Computed values

optB88-vdW//rev-vdW-DF2 gives the reaction HCHO* → CH2* + O* on Al/Ni-terminated NiAl(110) (remark: the same calculation in rev-vdW-DF2 missed its lab check) an activation barrier from the adsorbed reactant of 0.65 eV and an energy of the transition state relative to the gas-phase reactant of -0.61 eV.

HSE06 on r²SCAN geometries predicts that an O atom (bonded to 1 In and 2 Ga; to 2 In and 2 Ga without the defect; 2.78 Å from the defect) at interstitial H (charge -1; as a hydroxyl; nearest metals Zn at 2.3 Å, Ga at 2.4 Å, Zn at 2.6 Å, Ga at 2.7 Å and Zn at 2.7 Å) in amorphous InGaZnO4 (remark: such values missed their lab check; a learned potential made the glass; the structure isn't a minimum in HSE06; it may ionize in a larger cell; metals trap two of the electrons, and in HSE06 such forms are almost never as stable as charge +1; includes a lasting rearrangement of the glass) has a quadrupole coupling C_Q of ¹⁷O of 4.20 MHz.

r²SCAN+rVV10 predicts that the etch step *HfBr2 + HBr(g) → *HfBr2-Br + H (on 1 O) (HBr splitting its H-Br bond; once the site has reacted with 2 HBr) on bare amorphous HfO2 (1.19 nm² cell) (remark: not checked against measurements; a barrierless path may exist; a higher saddle may lie on the way; one patch of a glass that a learned potential made) has an activation barrier (from an intermediate) of 1.52 eV and a transition-state energy (relative to the separated reactants) of -0.34 eV.

ωB97M-V//ωB97X-D3(BJ) predicts that gaseous ZrMe(OMe) (name: methoxo(methyl)zirconium) (remark: not checked against measurements; a ground state's spin is unsure) has a vertical ionization energy of 6.14 eV, an adiabatic ionization energy of 5.83 eV, a vertical electron affinity of 0.58 eV and an adiabatic electron affinity of 0.69 eV.

r²SCAN+rVV10 predicts that Pca2₁ ZrO2 with 3.12% Sr on cation sites, compensated by vacancies on 1.56% of O sites ((111) film, in-plane biaxial strain -2%, a single quasi-random Zr31SrO63 configuration, best (lowest) unconstrained path found for reversing P in 32 f.u.) (remark: not checked against measurements) has a switching barrier of 25.9 meV per formula unit.

r²SCAN-D4//ωB97X-D3(BJ) gives the gas-phase dissociative electron attachment e⁻ + GaH(OtBu) → GaH + OtBu⁻ (remark: not checked against measurements) a thermochemical threshold energy at 0 K of 0.81 eV.

rev-vdW-DF2//r²SCAN+rVV10 predicts that the reaction Si-H* + SiH3Me → Si-SiH2Me* + H2 (SiH3Me = methylsilane) on H-terminated Si(110) (one H per top-layer Si atom) (A = 1.25 nm² per cell) (remark: not checked against measurements) has a reaction energy (from the separated reactants to the adsorbed products) of -0.13 eV, a reaction energy (from the separated reactants to the separated products) of -0.08 eV and a desorption energy of the gaseous product of 0.05 eV.

r²SCAN on HSE06 geometries predicts that Ge on Si's site next to Ge on Si's site in α-quartz SiO2 [P3221] (charge -1, spin 1/2, about C1 symmetry, nucleus: O with 2 Ge at 1.72 to 1.92 Å, 1.92 Å from the atom with the most spin) (remark: this charge is never the stable one; in a test radical the isotropic part was over 25% off the all-electron value) has an isotropic ¹⁷O hyperfine coupling a of -143 MHz and an axial ¹⁷O hyperfine coupling b (A∥ = a + 2b) of -43.2 MHz.

r²SCAN+rVV10 gives the reaction Al* + F* + Sn(acac)2(g) → Al(acac)* + SnF(acac)(g) at a top Al atom (originally bonded to 2 O and 2 F) on F-covered amorphous Al2O3 (7.2 F atoms/nm²) (surface area of 1.11 nm² per cell) (remark: not checked against measurements; one patch of a glass that a learned potential made; the surface is metastable, as it has a lower form) a reaction energy of the ligand's uptake of -0.94 eV.

DFT (PBEsol) gives cleavage through a sheet of Mg on Co sites in the (0001) plane of Co [P63/mmc] (4.78 Mg per nm² or 1 per 4 primitive cells of the plane, neutral cell, cut between atomic planes 1.98 Å apart) a traction (at a rigid opening of 0.25 Å) of 25.1 GPa, a traction (at a rigid opening of 0.45 Å) of 31.6 GPa, a traction (at a rigid opening of 0.55 Å) of 32.2 GPa, a traction (at a rigid opening of 0.65 Å) of 31.7 GPa, a traction (at a rigid opening of 0.9 Å) of 27.3 GPa and a traction (at a rigid opening of 1.4 Å) of 16.7 GPa.

LDA on r²SCAN+rVV10 geometries gives a polar o-phase (Pca21) ZrO2 (011) film with 12 layers of metal ions and vacuum on both sides (P along [001], double-sided H2O adsorption (3 per face) with 1 H⁺ removed at P+ and re-adsorbed at P−, all per 38 Å² cell) (remark: not checked against measurements) a surface energy (mean of both faces, relative to the crystal and free H2O at 0 K) of -0.44 J/m², an energy relative to the bulk monoclinic (P21/c) phase and free H2O at 0 K of -47.1 meV per cation and an energy of the crystal that it was cut from relative to the bulk monoclinic (P21/c) phase of 40.1 meV per cation.

hybrid DFT (HSE06) predicts that the H–C complex (H_{i}–C_{N}) in wurtzite aluminum nitride (charge -1, spin 1/2, about Cs symmetry, nucleus: N with 4 Al at 1.87 to 1.90 Å, 2.62 Å from the atom with the most spin) (remark: this charge is never the stable one) has a principal ¹⁴N hyperfine value (smallest in size) of 6.53 MHz, a principal ¹⁴N hyperfine value (middle in size) of 6.57 MHz, a principal ¹⁴N hyperfine value (largest in size) of 11.4 MHz and a core-polarization part of the isotropic ¹⁴N hyperfine coupling of -1.30 MHz.

r²SCAN on r²SCAN+rVV10 geometries gives a (0001)-cut slab of B4 (wurtzite, P63mc) GaN with 3 cationic layers and vacuum on both sides ((2×2) surface cell of 35 Å², F⁻ added to the positive face and H⁺ to the negative face, 3 of each) (remark: not checked against measurements; rough, as the bare film leaves this phase) an energy change from the bare film (per pair of charges put on the faces, taking up HF, negative if favorable) of -2.667 eV.

transition-state theory on r²SCAN+rVV10 predicts that the reaction HfCp(NMe2)3 → Hf(C5H5)(NMe2)2* + NMe2* (HfCp(NMe2)3 = (cyclopentadienyl)tris(dimethylamido)hafnium) at a full inhibitor layer of 1-hexyne (bound by BuCCH → C6H9* + ½ H2; 6.1 per nm²) on clean (111) surface of copper (surface cell area 1.48 nm², p = 10 Pa) (remark: not checked against measurements; a surface atom is drawn up, over an unknown barrier; from a constrained structure, not a true saddle; its electronic state is in doubt; with estimated vibrations) has a log10 of the prefactor of the reaction from the adsorbed state in s⁻¹ (250 °C) of 9.8 and a log10 of the rate constant of the reaction from the adsorbed state in s⁻¹ (250 °C) of -33.3.

rev-vdW-DF2 gives H abstraction from CH3C(CH2)CH2* by the Ru(10-11) surface to give tmm* + H* (tmm: trimethylenemethane) (remark: this method missed its lab check) an activation barrier from the adsorbed reactant of 0.42 eV.

transition-state theory with Eckart tunneling on ωB97M-V//ωB97X-D3(BJ) predicts that the gas-phase formation of CoCl(CO)3 and CH3CHCH2 from Co(CH2CHCH2)(CO)3 and HCl by protonolysis (remark: this method missed its lab check on rates; needs a change of spin, so may be far slower) has a log10 of the reaction probability per collision (100 °C, triplet path, high-pressure limit) of -11.6, a log10 of the reaction probability per collision (200 °C, triplet path, high-pressure limit) of -9.6, a log10 of the reaction probability per collision (300 °C, triplet path, high-pressure limit) of -8.2 and a log10 of the reaction probability per collision (400 °C, triplet path, high-pressure limit) of -7.3.

LAK on r²SCAN geometries predicts that an O atom (bonded to 3 In and 1 Zn; 3.63 Å from the defect) at an O vacancy (charge 0; the missing O was bonded to 4 In; nearest metals In at 1.7 Å, In at 2.2 Å, In at 2.3 Å, In at 2.6 Å and Zn at 3.1 Å) in amorphous indium-zinc oxide (1:1 In:Zn) (remark: such values missed their lab check; a learned potential made the glass; includes a lasting rearrangement of the glass) has a quadrupole coupling C_Q of ¹⁷O of 2.19 MHz.

rev-vdW-DF2 predicts that decomposition of adsorbed CCC to adsorbed C2 and adsorbed atomic carbon on the Ir(111) surface (remark: not checked against measurements) has a reaction energy (each species adsorbed separately) of -0.43 eV.

RPBE gives the Cl-doped Σ13 (431)[-111] symmetric tilt grain boundary of bcc Mo (0.99 at/nm² of solute) (remark: the same calculation in r2SCAN missed its lab check) a segregation energy from its most stable site in bulk Mo (negative if bound) (most stable site) of -1.40 eV.

PBE0-D3(BJ)/SMD//B3LYP-D4 predicts that the breaking of the Si-O bond in a cluster model of SiO2, Si(OH)F2-OSiH3, by H3PO4 with H3O⁺ participation in the aqueous phase (3 more waters included explicitly, 1 mol dm⁻³ etchant with its components already associated, proceeds associatively) (remark: this method missed its lab check) has a Gibbs energy of the product complex relative to the separated reactants (25 °C) of 30.5 kJ/mol.

ωB97M-V//ωB97X-D3(BJ) predicts that the loss of CO from YCl3(CO) to give YCl3 in the gas phase (remark: not checked against measurements) has a bond dissociation energy at 0 K of 0.58 eV.

DFT (r2SCAN) predicts that wurtzite Al0.75Sc0.25N with Zr on 6.25% of the cation sites and compensating vacancies on 2.08% of the cation sites ((0001) film at +3% biaxial strain, one quasi-random Al32Sc12Zr3N48 cell, single domain) (remark: not checked against measurements) has a piezoelectric constant e31 of -0.54 C/m², a piezoelectric constant e15 of -0.03 C/m² and a piezoelectric constant e31,f of a clamped film of -3.70 C/m².

DFT (r2SCAN) gives NiSi (MnP-type), (111) twin boundary, Cl on Si site (Si-site substitution, d = 1.6 Å from the GB plane, GB area per solute 1.14 nm²) (remark: not checked against measurements) a segregation energy from a substitutional site in bulk NiSi (negative if bound) of -0.67 eV.

hybrid DFT (HSE06) gives defect complex of Si_In and H near the interface of amorphous Al2O3 on amorphous In3GaZn2O8 (depth in a-In3GaZn2O8 = 2.3 Å, relative to interface 1) (remark: one site in one model; includes a wider rearrangement of the stack; not checked against measurements) a binding energy (positive if bound) relative to a free H atom (Fermi level at the VBM of amorphous In3GaZn2O8) of 5.39 eV, a binding energy (positive if bound) relative to a free H atom (Fermi level at mid-gap of amorphous In3GaZn2O8) of 4.25 eV and a binding energy (positive if bound) relative to a free H atom (Fermi level at the CBM of amorphous In3GaZn2O8) of 3.12 eV.

DFT (LDA) predicts that the tetragonal polymorph of ZrO2 (P42/nmc) with 6.25% of its cation sites taken by Ba and 6.25% by W (cell and ions relaxed to zero stress, single Zr28Ba2W2O64 SQS cell) (remark: the same calculation in r2SCAN+rVV10 missed its lab check; the tetragonal cell is distorted, and is tetragonal only on average) has a mean static permittivity (at fixed strain) of 41.5, a lowest principal static permittivity (at fixed strain) of 25.8, a middle principal static permittivity (at fixed strain) of 41.9 and a highest principal static permittivity (at fixed strain) of 56.8.

PBEsol + Kubo-Greenwood predicts that randomly placed P atoms on Al sites in Al [Fm-3m] (2.9 per 100 lattice sites, atoms at rest, averaged over directions) (remark: not checked against measurements) has a residual resistivity of 5.9 μΩ cm and a residual resistivity per defect concentration of 2.0 μΩ cm per % of sites.

r²SCAN+rVV10 with PBEsol's Born charges and ε∞ predicts that the Sr3Zr2O7 member of the Ruddlesden-Popper homologous series ((001) film at +2% biaxial strain, space group Cmc21, the ideal Ruddlesden-Popper cell's axes a ≤ b, single domain at 0 K and fixed strain) (remark: not checked against measurements; the cell is polar, so this may be a frozen ferroelectric's response) has a permittivity between fields of ±1 MV/cm (normal to the film) of 17.1, a polarization induced by 1 MV/cm (normal to the film) of 1.42 μC/cm² and an energy density stored at 1 MV/cm (normal to the film) of 0.71 J/cm³.

RPBE + Boltzmann transport gives hexagonal rhenium diboride (remark: the same calculation in r2SCAN missed its lab check) a phonon-limited resistivity at 373 K (along a) of 17.8 μΩ cm, a phonon-limited resistivity at 373 K (along c) of 4.34 μΩ cm and a phonon-limited resistivity at 373 K (averaged over directions) of 8.76 μΩ cm.

DFT (PBEsol) gives LiPdAl2 [Fm-3m] a lattice constant a of 6.047 Å. In the lab, it shows a = 6.046 Å (diffraction).

r²SCAN on r²SCAN+rVV10 geometries predicts that a Hf atom (bonded to 4 Cl, and to 2 N of the surface) of intact adsorbed HfCl4 on non-crystalline Si3N4 functionalized with NH2 at 4.3 groups/nm² and NH at 4.3 groups/nm² (adsorption density 0.86 nm⁻²) (remark: one small patch, and a learned potential made the glass; the surface is metastable, as it has a lower form) has a Bader charge of Hf (ground state) of 2.43 e.

PBE0-D3(BJ) gives the gas-phase reaction CoMe(CO)4 → Co(CO)4 + Me a Co-C distance to the leaving ligand in the reactant of 2.048 Å, a total Wiberg-Mayer bond order to the leaving ligand of 0.56, a relaxed force constant of the bond that breaks of 166 N/m, a Bader charge on the leaving ligand in the reactant of -0.15 e and an electronic dissociation energy to unrelaxed fragments of 216 kJ/mol.

DFT (r2SCAN) gives cation-deficient wurtzite GaN with 4.17% of cation sites vacant to compensate Si on 12.5% of cation sites (cell and ions relaxed to zero stress, single Ga40Si6N48 SQS cell) (remark: the same calculation in r2SCAN+rVV10 missed its lab check) an optical permittivity perpendicular to c of 5.16 and an optical permittivity along c of 5.32.